Compound; Space group; System; Functional; Remark; Result; experiment
Cu1 In1 Ni1; #38; -; r²SCAN; -; minimum optical phonon frequency ω_min at the Γ point (imaginary modes negative) 48.94 cm⁻¹; -
P1 Pd1 Zr1; #189; -; r²SCAN; -; average DOS within approximately ±0.2 eV of the Fermi level 0.647 states/eV per atom; -
Co2 Cu1 Nb1; #225; fixed NbCo2Al cell; SevenNet-0 (machine-learned potential); -; minimum optical phonon frequency ω_min at the Γ point (imaginary modes negative) 89.19 cm⁻¹; -
C1 Ge5 Si2; #35; at 8 GPa; SCAN+rVV10; -; average DOS within approximately ±0.2 eV of the Fermi level 0.045 states/eV per atom; -
LiLuC2O6; R-3; +1.6% uniaxial strain along [0001]; MACE-MPA-0 (machine-learned potential); -; "energy difference ΔE with respect to the unstrained lattice 0.739 meV atom⁻¹; uniaxial stress (+ tensile, − compressive) 1.379 GPa"; -
ScInPbBr6; P312; -; GGA-PBEsol; -; E_f -1.34 eV per atom; -
In1 Ni6 V1; #123; -; HSE; -; average DOS within approximately ±0.2 eV of the Fermi level 0.155 states/eV per atom; -
CsRbCaH4; I4mm; +1.5% shear strain between [100] and [001]; r²SCAN; -; "minimum optical phonon frequency ω_min at the Γ point (imaginary modes negative) 53.76 cm⁻¹; average high-frequency dielectric constant 2.907; n_avg (long-wavelength limit, mean over directions) 1.705"; -
As2 Ba1 Mg1; #187; -; SevenNet-0 (machine-learned potential); -; E_f -0.83 eV per atom; -
Ga3AlSbAs3; P3m1; -; GGA-PBEsol; without LO-TO splitting; top zone-centre optical mode 352 cm⁻¹; -
Au1 Pt1 Sr4; #123; -; GGA-PBEsol; -; atomic volume 33.8 Å³ per atom; -
RuCu3Al4; P4/mmm; -; HSE; -; average DOS within approximately ±0.2 eV of the Fermi level 0.185 states/eV per atom; -
OsTeSe; Pmn21; on the lattice of FeTeSe; GGA-PBEsol; -; computed smallest direct gap 0.871 eV; -
Bi2 O4 Sr1; #12; -; r2SCAN+rVV10; -; atomic volume 17.8 Å³ per atom; -
MgGeSb2; I-42d; -; N12; -; atomic volume 30.9 Å³ per atom; -
Na2GaF5; P4/mmm; -; PBEsol+D3(BJ); -; computed smallest direct gap 4.908 eV; -
O1 Pd2 S1; #69; -; r²SCAN; -; "theoretical density 7.003 g cm⁻³; average nearest-neighbor distance 2.165 Å; lattice parameter a 6.488 Å; cell length b 6.527 Å; c-axis length 11.69 Å; average distance between O and its 4 nearest neighbours 2.143 Å"; -
ordered AlP0.25Sb0.75; #156; -; PET-OMat-S (machine-learned potential); without LO-TO splitting; top zone-centre optical mode 403 cm⁻¹; -
Ti2VW; Fm-3m; -; r2SCAN+D3(BJ); -; magnetization M 0.76 μ_B/atom; -
Au1 V8; #139; (001) in-plane biaxial strain of +2%, no out-of-plane cell relaxation; GGA-PBEsol; -; minimum optical phonon frequency ω_min at the Γ point (imaginary modes negative) 105.2 cm⁻¹; -
Li2ThSnSe4; P2/m; -2% biaxial strain in the (001) plane; r²SCAN; -; "lattice parameter a 6.731 Å; cell length b 4.138 Å; c-axis length 7.431 Å; theoretical density 5.794 g cm⁻³; average nearest-neighbor distance 2.862 Å; min. Li–1NN distance 2.825 Å"; -
As1 Li1 Ru1 Zr1; #216; -; TASK; -; conduction-band effective mass 0.55 m₀; -
BaBrI; P4/nmm; -; TASK; -; computed E_gap 5.35 eV; BaBrI (Pnma): band gap 5.58 eV (measured exciton peak)
gamma-Ge3N4; Fd-3m; +3% uniaxial strain along [111], other dimensions held; GGA-PBEsol; -; "minimum optical phonon frequency ω_min at the Γ point (imaginary modes negative) 139.2 cm⁻¹; average high-frequency dielectric constant 7.260; n_avg (long-wavelength limit, mean over directions) 2.694; double refraction (n_e − n_o) 0.057"; unstrained Ge3N4 (Fd-3m): refractive index 2.4 (Brillouin scattering combined with laser ultrasonics)
Al2 Ga1 N3; #119; at 6 GPa; GGA-PBEsol; without LO-TO splitting; top zone-centre optical mode 790 cm⁻¹; -
N2 O2 S2 Se1; #15; at 0.5 GPa; PET-OMat-S+D3(BJ) (machine-learned potential); -; minimum optical phonon frequency ω_min at the Γ point (imaginary modes negative) 47.85 cm⁻¹; -
In1 La2 Mg1 N1; #123; -; r²SCAN; doubtful; "phonon-limited in-plane resistivity ρ_ab at 300 K 67.43 μΩ-cm; phonon-induced electrical resistivity in the c direction at 300 K 44.41 μΩ-cm; dimensionless electron–phonon coupling λ_el-ph 0.254; electronic MFP λ_e (T = 300 K) 9.920 nm"; -
MnSb2; I4/mcm; -; GGA-PBEsol; -; atomic volume 19.7 Å³ per atom; -
ordered Mg0.5Cd0.5S0.5Se0.5; #160; -; GGA-PBEsol; -; E_f -0.96 eV per atom; -
NaInS2; P-3m1; -; r²SCAN; -; atomic volume 21.1 Å³ per atom; NaInS2 (R-3m): volume 20.76 Å³/atom (diffraction)
F4 La2 Sr1 Te2; #139; -; GGA-PBEsol; doubtful; "average high-frequency dielectric constant 6.741; n_avg (long-wavelength limit, mean over directions) 2.596"; -
Ba1 Ru2 Sb2; #139; -; revTPSS; -; E_f -0.43 eV per atom; -